crystal & space group & system & method & remark & result & experimental value \\
\hline
Ta3Nb5N8 & P3m1 & +1% uniaxial strain along [0001] & r2SCAN & - & lattice constant a 2.943 Å; lattice constant c 23.29 Å; density 10.64 g/cm³; mean distance to the nearest neighbour 2.234 Å; shortest distance from N to its first shell of neighbours 2.229 Å; longest distance from N to its first shell of neighbours 2.246 Å & - \\
HfSiC2 & P63mc & - & PBEsol & - & mean electron effective mass 0.31 m_e & - \\
tetragonal strontium hafnate & I4/mcm & - & HSE06@PBE & - & theoretical band gap 5.9 eV & SrHfO3 (cubic perovskite, Pm-3m): band gap 6.1 eV \\
CrMnB4 & Pmmm & on the lattice of NbMnB4 & PBEsol & - & mean distance to the nearest neighbour 1.938 Å; mean distance from the Cr site to its 12 nearest neighbours 2.358 Å & - \\
Ba2SnTiO6 & P4/mmm & -1% biaxial strain in the (001) plane & PET-MAD-S 1.6 (machine-learned potential) & - & energy relative to the unstrained cell 2.843 meV/atom; mean in-plane stress, positive in tension -3.438 GPa & - \\
AuAgMg2 & P4/mmm & - & MACE-MPA-0 (machine-learned potential) & - & formation energy -0.4 eV/atom & - \\
SnSiGe2 & P31m & - & PBEsol & - & volume 25 Å³/atom & - \\
Ta3NbS8 & Pmm2 & - & optB88-vdW & doubtful: it includes the strain energy of another functional's geometry & formation energy -1.3 eV/atom & - \\
Sn3Si5 & Cmm2 & - & r2SCAN & doubtful: the gap is so narrow that the bands may be crossed or inverted & theoretical smallest direct gap 0.023 eV & - \\
W & Fm-3m & - & r2SCAN & - & density of states within about 0.2 eV of the Fermi level 1.219 states/eV per atom; mean Fermi velocity 4.839 10⁵ m/s & - \\
IrCoSi4 & R-3m & - & SevenNet-l3i5 (machine-learned potential) & - & lowest optical phonon at the zone centre (negative if imaginary) 87.42 cm⁻¹ & - \\
HfMoSe5 & I4mm & - & PBEsol & - & volume 39 Å³/atom & - \\
Ge5Si3 & P3m1 & - & rSCAN & doubtful: it includes the strain energy of another functional's geometry & formation energy 0.0 eV/atom & - \\
Mg3Hg & Pm-3m & - & PBEsol & - & density 5.499 g/cm³; mean distance to the nearest neighbour 3.079 Å; lattice constant a 4.355 Å; mean distance from the Hg site to its 12 nearest neighbours 3.079 Å & - \\
Cu4SiCO6 & C2 & pressure: 8 GPa & PBE & - & lattice constant a 5.689 Å; lattice constant b 10.37 Å; lattice constant c 5.473 Å; density 4.247 g/cm³; mean distance to the nearest neighbour 1.596 Å & - \\
Zn3FeBr8 & - & sheet & r2SCAN & - & work function 5.4 eV & - \\
RePdAgIn & F-43m & pressure: 4 GPa & PET-OMat-S (machine-learned potential) & - & lowest optical phonon at the zone centre (negative if imaginary) 100.2 cm⁻¹ & - \\
Pd2Ni2AuIn5 & Pm & -1% isotropic strain within the (001) plane & PET-MAD-S 1.6 (machine-learned potential) & - & energy relative to the unstrained cell 1.703 meV/atom; mean in-plane stress, positive in tension -1.493 GPa & - \\
CaPrMn2O6 & Pmn21 & - & PBE+U & - & volume 12 Å³/atom & - \\
SiSn & P63mc & +0.5% isotropic strain within the (0001) plane & GFN1-xTB (tight binding) & - & lowest optical phonon at the zone centre (negative if imaginary) 25.38 cm⁻¹ & - \\
CoZnO2 & P3m1 & ordered P3m1 structure with 17% unlike-atom pairs & rigid-ion Morse (force field) & - & volume 12 Å³/atom & - \\
GeSb2Se4 & I-4m2 & - & AM05 & - & formation energy -0.2 eV/atom & - \\
Ge2ZnH6 & I4/mmm & - & PBEsol & - & density 4.365 g/cm³; mean distance to the nearest neighbour 1.889 Å; lattice constant a 3.232 Å; lattice constant c 15.78 Å; mean distance from the Ge site to its 8 nearest neighbours 2.221 Å & - \\
B11 ZrAg & P4/nmm & - & PBEsol & - & density of states within about 0.2 eV of the Fermi level 0.559 states/eV per atom; mean Fermi velocity 4.957 10⁵ m/s; shear modulus (Hill average) 53.36 GPa; Young's modulus (Hill average) 139.6 GPa; elastic constant C11 162.8 GPa; elastic constant C12 101.2 GPa & - \\
Sn3Si7 & I-4m2 & -1.5% [001] uniaxial strain & GFN1-xTB (tight binding) & - & volume 25 Å³/atom & - \\
high quartz (silicon dioxide) & - & +1.6% isotropic strain within the (0001) plane & GW (G0W0@PBEsol) & - & theoretical band gap 8.6 eV & unstrained SiO2 (phase not stated): band gap 9.0 eV (indirect) \\
Ge2VAsS5 & P3m1 & - & SevenNet-0 (machine-learned potential) & doubtful: it includes the strain energy of another functional's geometry & formation energy -0.3 eV/atom & - \\
WMoO6 & - & 2D form, +0.8% in-plane biaxial strain & PET-MAD-S 1.6 (machine-learned potential) & - & energy relative to the unstrained cell 1.331 meV/atom; mean in-plane stress, positive in tension 1.470 N/m & - \\
HfZr2TiO8 & Pm & -1.2% isotropic strain within the (001) plane & PBEsol & doubtful & mean electron effective mass 3.01 m_e & - \\
SiGe & P-6m2 & - & GFN1-xTB (tight binding) & - & volume 23 Å³/atom & - \\
MgMnGe & P4/nmm & - & PET-OMat-S (machine-learned potential) & - & volume 16 Å³/atom & volume 17.21 Å³/atom (diffraction) \\
VPtS2Se2 & P-3m1 & -0.8% isotropic strain within the (0001) plane & PBE+D3(BJ) & - & theoretical band gap 0.0 eV & - \\